First-principles data

Pb$_3$AsPO$_8$ [R3m], pressurized to 4 GPa / PBE0@PBE / calculated band-gap energy 5.2 eV
Mn$_3$Ir [P6$_3$/mmc], -1.5% axial strain in the [1-100] direction / PBE+SOC / calculated band-gap energy 0.0 eV; vs measured: unstrained Mn3Ir (L12 (AuCu3 type), Pm-3m): band gap 0 eV (metallic, no gap)
V2O5 [C2/m] / PBE0 / calculated band-gap energy 3.1 eV; vs measured: V2O5 (Pmmn): optical gap 2.31 eV (powder, diffuse reflectance)
ScNbO$_4$ [P-4m2], pressurized to 3 GPa / HSE06 / calculated band-gap energy 3.3 eV; vs measured: ScNbO4 (monoclinic wolframite-type, P2/c) at ambient pressure: band gap 4.8 eV (powder, UV-vis diffuse reflectance)
Rb2AgI3 [P-3m1] / HSE06@PBE / calculated band-gap energy 3.5 eV
cubic double perovskite Ba$_2$YNbO$_6$, uniaxial [111] strain of -4.5%, laterally clamped / PBE / calculated band-gap energy 3.0 eV; vs measured: unstrained Ba2YNbO6 (Fm-3m): band gap 3.8 eV (powder, diffuse reflectance)
Ge2Sb2Se5 [Cm] / HSEsol / calculated band-gap energy 0.3 eV
ZnCdSSe [Pm], +2% axial strain in the [010] direction / HSE06@PBE / calculated band-gap energy 1.9 eV; vs measured: Cd0.5Zn0.5S0.5Se0.5 (wurtzite, P63mc): band gap 2.45 eV (film, 300 K, optical transmission)
scheelite-type HfSiO$_4$ [I4$_1$/a] / HSE06@PBE / calculated band-gap energy 6.9 eV; vs measured: HfSiO4 (amorphous): band gap 6.0 eV
rock-salt ScS [Fm-3m] / SCAN / calculated band-gap energy 0.0 eV; vs measured: band gap 0 eV (metallic, no gap)
alpha-SnO [P4/nmm], +1.2% biaxial strain in the (001) plane / rev-vdW-DF2 / calculated band-gap energy 0.4 eV; vs measured: unstrained SnO (P4/nmm): band gap 0.7 eV
SnSrZr$_2$O$_6$ [Amm2] / HSE06@PBE / calculated band-gap energy 4.6 eV
WN [P6$_3$mc], [0001], [1-100] shear strain component = +4.5% / PBE / calculated band-gap energy 0.0 eV
Ti$_4$Pt$_3$NiGe$_4$ [R3m], (0001) plane strained biaxially by +3% / LDA / calculated band-gap energy 0.6 eV
MgCdZnO$_3$ [P3m1] / GW (G₀W₀@PBE) / calculated band-gap energy 1.2 eV
CuAlW$_2$O$_8$ [P2] / PBE+U / calculated band-gap energy 1.1 eV
Al$_3$BN$_4$ [P-43m] / GW (G₀W₀@PBEsol) / calculated band-gap energy 4.7 eV
RuCo$_2$NiSi$_4$ [R-3m], -2.4% axial strain in the [11-20] direction / PBEsol / calculated band-gap energy 0.0 eV
Ti$_2$CrSi$_6$ [C222] / WC / calculated band-gap energy 0.0 eV
Ti4AlGeC2 [P-6m2], +2.4% biaxial strain in the (0001) plane / r²SCAN+rVV10 / calculated band-gap energy 0.0 eV
KAgTa$_2$O$_6$ [R32] / PBE (remark: doubtful) / calculated band-gap energy 2.1 eV
Ge$_7$Si [P3m1], -0.75% axial strain in the [11-20] direction / PBE (remark: doubtful: the gap is so narrow that the bands may be crossed or inverted) / calculated band-gap energy 0.1 eV
GeWO5 [Pmma], +1% uniaxial strain along [100] / LDA / calculated band-gap energy 0.0 eV
SiO2 [P6422], +4.5% biaxial strain in the (0001) plane / GW (G₀W₀@PBE) / calculated band-gap energy 8.3 eV; vs measured: unstrained SiO2 (quartz, P3121): band gap 9.0 eV (approximate)
half-Heusler LuNiBi [F-43m], -1% biaxial strain in the (001) plane / HSE06 (remark: doubtful: the run may have ended in a false, metastable or unconverged electronic or spin state) / calculated band-gap energy 0.2 eV
MoSSe [P-6m2] / GW (G₀W₀@PBE) / calculated band-gap energy 1.1 eV; vs measured: MoSSe (Janus 1H monolayer, P3m1): optical gap 1.75 eV (monolayer, 77 K, photoluminescence)
alpha-BiB$_3$O$_6$ [C2], (100) plane strained biaxially by +0.75% / PBE / calculated band-gap energy 4.0 eV; vs measured: unstrained BiB3O6 (C2): band gap 4.55 eV (single crystal)
HfZr$_3$Si$_4$ [Pmm2], using the HfTi$_3$Si$_4$ cell parameters / PBE / calculated band-gap energy 0.0 eV
Li$_6$SiMoO$_8$ [Pm], (001) plane strained biaxially by +3% / WC / calculated band-gap energy 2.6 eV
BiAsSe$_2$Te, 2D form, in-plane strain: +2%, biaxial / HSE03 / calculated band-gap energy 1.1 eV
Ga3AlO6 [R3] / HSE06@PBE / calculated band-gap energy 5.1 eV; vs measured: Al0.5Ga1.5O3 (alloy, monoclinic beta, C2/m): band gap 5.15 eV (film, XPS energy loss onset)
HfZrV$_2$Si$_4$ [Pmm2] / PBEsol / calculated band-gap energy 0.0 eV